Compound	Symmetry	System	Method	Remark	Result	experiment
GeSi₁₅	Amm2	+0.5% (010) biaxial strain	GGA-PBEsol	-	hole mass (harmonic mean over directions) 0.216 m_e; energy relative to the unstrained cell 0.655 meV/atom; mean in-plane stress, positive in tension 1.026 GPa	-
HfZrSiGeTe8	-	sheet	revPBE	doubtful	ionization potential 4.65 eV	-
cubic PbCsBr₃	-	pressure: 2 GPa	PET-MAD-S 1.6+D3(BJ) (machine-learned potential)	-	volume 38.0 Å³ per atom	PbCsBr3 (Pm-3m) at ambient pressure: volume = 40.45 Å³/atom (diffraction)
SnPbSr₂O₆	C2/m	+3% (001) biaxial strain	GGA-PBE	-	energy relative to the unstrained cell 14.47 meV/atom; mean in-plane stress, positive in tension 5.256 GPa	-
Mo₄SSe₇	Pm	[100] axis strained uniaxially by +1.2%	PBE+D3(BJ)	-	hole mass (harmonic mean over directions) 0.872 m_e; energy relative to the unstrained cell 1.398 meV/atom; uniaxial stress, positive in tension 2.072 GPa	-
cubic Sn₃Y	-	[111] axis strained uniaxially by -2.4%	CHGNet 0.3.0 (machine-learned potential)	without LO-TO splitting	highest zone-center phonon frequency 62 cm⁻¹	-
Al₄PAsSb₂	P1	-	GGA-PBE	-	volume 25.9 Å³ per atom	-
Sc₄GeTe₇	P-3m1	-	rev-vdW-DF2	-	volume 29.2 Å³ per atom	-
PtIr	C2/m	-	CHGNet 0.3.0 (machine-learned potential)	-	volume 15.1 Å³ per atom	-
ScLuAl2O6	Pmma	at 4 GPa	GGA-PBE	-	lattice constant a 7.419 Å; lattice constant b 5.150 Å; lattice constant c 5.100 Å; density 6.304 g/cm³; mean distance to the nearest neighbour 1.929 Å; shortest distance from O to its first shell of neighbours 1.865 Å	-
BiAgAsI	Pmc2₁	-	GGA-PBEsol	-	volume 29.2 Å³ per atom	-
Mo₃Ti	R-3m	-	PET-OMAD-S (machine-learned potential)	-	lowest optical phonon at the zone centre (negative if imaginary) 184.9 cm⁻¹	-
W₄S₇Se	P3m1	pressure: 0.5 GPa	PBE+D3(BJ)	-	change in volume -0.916 %	-
PbTe3S	Cm	-	rev-vdW-DF2	doubtful	density of states within about 0.2 eV of the Fermi level 0.234 states/eV per atom	-
FeCoPtNi	Pmmm	-0.8% biaxial strain in the (010) plane	PET-OMat-S (machine-learned potential)	-	energy relative to the unstrained cell 1.159 meV/atom; mean in-plane stress, positive in tension -1.905 GPa	-
WSi	P-6m2	-	PET-OMat-S (machine-learned potential)	-	shear modulus (Hill average) 77.37 GPa; Young's modulus (Hill average) 207.2 GPa; elastic constant C11 246.7 GPa; elastic constant C12 169.3 GPa; elastic constant C13 201.6 GPa; elastic constant C33 351.5 GPa	-
Nb₅Si₃	I4/mcm	-	PET-OMat-S (machine-learned potential)	-	formation energy -0.67 eV per atom	formation enthalpy = -516.8 kJ/mol (powder, 298 K, direct synthesis calorimetry)
AlIn₃Sc₂N₆	Amm2	-	GGA-PBE	doubtful: it includes the strain energy of another functional's geometry	formation energy -0.55 eV per atom	-
rock-salt GeC	Fm-3m	-	PET-OMAD-S (machine-learned potential)	-	volume 10.2 Å³ per atom	-
GeSiC2	P3m1	P3m1 order with 38% unlike pairs	AM05	doubtful: it includes the strain energy of another functional's geometry	formation energy 0.07 eV per atom	-
Ni₇Pt₂Fe₂Mn	Pmmm	keeping the MnFe₂Co₂Ni₇ lattice	SCAN	-	net magnetic moment 1.32 μB per atom	-
In3AlP4	Pm	-	HSE06@PBE	-	calculated smallest direct gap 1.897 eV	In3AlP4 (alloy, P63mc): band gap = 2.05 eV (nanostructure, 300 K, cathodoluminescence)
Rh₃Ir	P-6m2	-	SevenNet-l3i5 (machine-learned potential)	-	volume 14.4 Å³ per atom	-
Ni₃As	P6₃/mmc	-	AM05	doubtful: it includes the strain energy of another functional's geometry	formation energy -0.16 eV per atom	-